hybrid DFT (HSE06) run on CrRu8 in I4/mmm (remark: without LO-TO splitting) finished: highest-frequency Γ mode without LO–TO splitting = 243 1/cm
HSE06+D3 run on C28H10F8Te4 in P21/c finished: theoretical VBM–CBM gap = 1.9 eV
MACE-MPA-0 (machine-learned potential) run on cadmium titanate in Pmc21 finished: volume per atom = 11 Å³ per atom; vs experiment: CdTiO3 (Pna21): volume = 11.03 Å³/atom (diffraction)
TM run on WCo2 in Fd-3m (remark: doubtful) finished: E_f = 0.0 eV per atom
hybrid DFT (HSE06) run on VNaCs2ClF5 in I4mm, spins alternating (101) planes finished: theoretical VBM–CBM gap = 3.7 eV
OFR2 run on Zr3NbGa2C2 in P-6m2 (remark: doubtful: it includes the strain energy of another functional's geometry) finished: ΔE relative to the P3m1 configuration = 0.254 meV atom⁻¹
Stillinger-Weber (force field) run on Si in C2/m, +3.6% biaxial strain in the (010) plane finished: strain energy = 26.96 meV atom⁻¹, mean in-plane stress σ_∥ (positive = tensile) = 5.477 GPa
MVS run on Al5PdFe4 in P4/mmm finished: theoretical VBM–CBM gap = 0.0 eV